eitelite C2MgNa2O6 | r²SCAN | a-axis lattice constant 4.923 Å | c 16.18 Å [measured: a = 4.946, c = 16.422 Å (diffraction)]
hexagonal barium nickel oxide (BaNiO3) (#186), Pt substituting for Ni, 1 in 6 | PBEsol | calculated widest gap in the density of states around EF 1.008 eV | calculated occupied-unoccupied gap 1.008 eV
orthorhombic Ga2GeMgN4 (#38) | PBEsol | average volume per atom 12 Å³ per atom
rhombohedral AsNi2O6Sc (#146), Cd substituting for Sc, 1 in 4 | HSE06 (remark: doubtful: it includes the strain energy of another functional's geometry) | substitution energy E_sub 8.3 eV
trigonal Cd2S2SeSn(11-20) (#156), 9.9 Å film | HSE06 | calculated minimum direct energy gap 1.139 eV
triclinic indium chromium manganese oxide (In2CrMnO6) (#1), P substituting for O (site 4 of 6), 1 in 18 | PBEsol | total spin moment per cell 20 μB | maximum spin magnetic moment on a single atom 3.416 μB
scheelite-type O4VY, Pb substituting for Y, 1 in 8 | PBEsol | substitution energy E_sub 7.8 eV
orthorhombic barium copper oxide (Ba2CuO3) (#71), Zr substituting for Ba, 1 in 10 | r²SCAN | a-axis lattice constant 3.653 Å | lattice constant b 4.043 Å | c 13.46 Å | average distance from the dopant site to its 7 nearest neighbors 2.272 Å | atomic volume change ΔΩ/Ω0 -2.637 %